First-principles data

GGA-PBEsol predicts that Mn3O4 (Fdd2) (-2.4% uniaxial strain along [001]) has an electron effective mass of 1.39 m0.
PET-OMAD-S (machine-learned potential) predicts that anti-CdI2-type dititanium monoxide (P-3m1, trigonal) (-3% biaxial strain parallel to (0001)) has a mean atomic volume of 11 Å³ per atom.
PET-MAD-S 1.6 (machine-learned potential) gives NbO6Pb2Zr (P4/mmm, tetragonal) (at a pressure of 5 GPa) a mean atomic volume of 13 Å³ per atom.
GGA-PBE gives NbS4W (P-6m2, hexagonal) a density of electronic states g(E) within roughly 0.2 eV on either side of the Fermi level of 0.423 states/eV per atom.
HSE predicts that HfTiO4 (hafnium titanate) (P-4m2, tetragonal) (at a pressure of 6 GPa) has a computed Eg of 4.0 eV. In experiments on HfTiO4 (orthorhombic, Pbcn), the optical gap is 3.42 eV (film, annealed, indirect allowed transition, XPS Hf:Ti 0.38:0.62, optical absorption).
GGA-PBE gives Al2Nb (P6/mmm, hexagonal) a density of electronic states g(E) within roughly 0.2 eV on either side of the Fermi level of 0.585 states/eV per atom and a mean carrier speed at the Fermi energy of 4.217 10⁵ m/s.
GGA-PBE gives zinc-blende GaN (F-43m) a mean atomic volume of 12 Å³ per atom. In the lab, GaN (P63mc) shows a volume of 11.52 Å³/atom (diffraction).
GGA-PBEsol predicts that Ca3Li3SbPAs (P-6) has a hole eff. mass (directional harmonic avg.) of 0.252 m0.
GGA-PBE predicts that Mn3NiN (P-4m2) has a net magnetic moment μ of 0.0 μ_B/atom.
PET-MAD-S 1.6 (machine-learned potential) gives Mg2P2Pb (P-4m2, tetragonal) a mean atomic volume of 22 Å³ per atom.
PBE0 gives SnSiO4 (F-43m) a computed Eg of 5.6 eV.
HSE06@PBE gives Al2BiLuO6 (P4/mmm, tetragonal) a computed min. direct gap of 4.499 eV.
r²SCAN gives rock salt barium monoselenide (+2.4% biaxial strain parallel to (001)) a computed min. direct gap of 2.608 eV. Experimentally, unstrained BaSe (NaCl type, Fm-3m) has a smallest direct gap of 3.66 eV (single crystal, 2 K, direct gap at X point).
GGA-PBEsol gives B19 TiAu (Pmma) (remark: doubtful: it includes the strain energy of another functional's geometry) a ΔHf of -0.4 eV/atom.
RPBE predicts that HfO5W (Pmn2_1, orthorhombic) has an electron effective mass of 0.76 m0.
GGA-PBEsol gives β-iron tetraphosphide (C2/c, monoclinic) a d_min(Fe–first shell) of 2.161 Å and a longest Fe bond length in the first coordination shell of 2.292 Å.
PBE+D4 predicts that AlGa (R-3m, rhombohedral) (remark: doubtful: the k-mesh, or the interpolation on it, may be too coarse; without LO-TO splitting) has a highest phonon wavenumber at q = 0 (without LO–TO splitting) of 276 1/cm.
PET-OMat-S (machine-learned potential) predicts that Tl2MoO6 (P-31m) has a bulk elastic modulus of 145 GPa.
SevenNet-0 (machine-learned potential) gives O8Si3Sn (C2, monoclinic) (under uniaxial strain of +3% in the [010] direction) an elastic strain energy of 1.315 meV/atom and a uniaxial stress σ (positive in tension) of 0.719 GPa.
HSE gives CrMo2N6Zr3 (P3m1, trigonal) (remark: not the ground state) a computed Eg of 0.0 eV.
GGA-PBE predicts that Al4CoNiRu2 (R-3m, rhombohedral) has a ΔHf of -0.7 eV/atom.
rev-vdW-DF2 predicts that Br2MnN2V (P-6m2, hexagonal) (+0.75% biaxial strain parallel to (0001)) has a lattice constant a of 3.340 Å, a lattice parameter c of 10.79 Å, a ρ of 4.680 g/cm^3, a mean nearest-neighbour (NN) spacing of 2.130 Å, a d_min(Br–first shell) of 2.610 Å and a longest Br bond length in the first coordination shell of 2.610 Å.
CHGNet 0.3.0 (machine-learned potential) gives LuPb2AsO6 (P4/mmm) a frequency of the lowest Γ-point optical mode (negative values denote imaginary frequencies) of -313.4 1/cm.
r²SCAN gives Hf2N4NbTa (P3m1, trigonal) (P3m1 ordered phase, 20% dissimilar pairs) a mean atomic volume of 11 Å³ per atom.
GFN1-xTB (tight binding) gives wurtzite GeSi (under uniaxial strain of -1% in the [1-100] direction) an elastic strain energy of 0.799 meV/atom and a uniaxial stress σ (positive in tension) of -1.098 GPa.
GGA-PBEsol gives O6Os2Rb (Fd-3m, cubic) a density of electronic states g(E) within roughly 0.4 eV on either side of the Fermi level of 0.612 states/eV per atom.
LAK gives a two-dimensional crystal of Sb4Se3Te3 (uniaxial ε = +2.25% along the shortest lattice translation) an ionization potential (IP) of 5.3 eV.
revPBE predicts that Co2GeSi (P21) (-1% uniaxial strain along [001]) has a density of electronic states g(E) within roughly 0.4 eV on either side of the Fermi level of 0.436 states/eV per atom.
rev-vdW-DF2 gives MoTe4W (P-6m2, hexagonal) a Hill shear modulus of 32.18 GPa, a Young's modulus (Voigt–Reuss–Hill average) of 76.26 GPa, a second-order elastic constant C11 of 130.5 GPa, a second-order elastic constant C12 of 28.75 GPa and a second-order elastic constant C13 of 11.84 GPa.
PW91 predicts that H2KLa (P-3m1, trigonal) has a mean carrier speed at the Fermi energy of 2.809 10⁵ m/s.
r²SCAN predicts that Co (Fm-3m) has a density of electronic states g(E) within roughly 0.2 eV on either side of the Fermi level of 0.652 states/eV per atom, a mean carrier speed at the Fermi energy of 5.374 10⁵ m/s, a spin polarisation near the Fermi level of -61.34 %, a Hill shear modulus of 104.3 GPa, a Young's modulus (Voigt–Reuss–Hill average) of 267.9 GPa and a second-order elastic constant C11 of 279.3 GPa. As measured, it has a Young's modulus of 199.7 GPa (β (fcc), 298 K) and a C11 of 225 GPa (298 K). As measured, Co (P63/mmc) has a shear modulus of 77 GPa (polycrystal, 298 K).
LDA gives AlAs2Ga (P3m1, trigonal) a mean atomic volume of 22 Å³ per atom.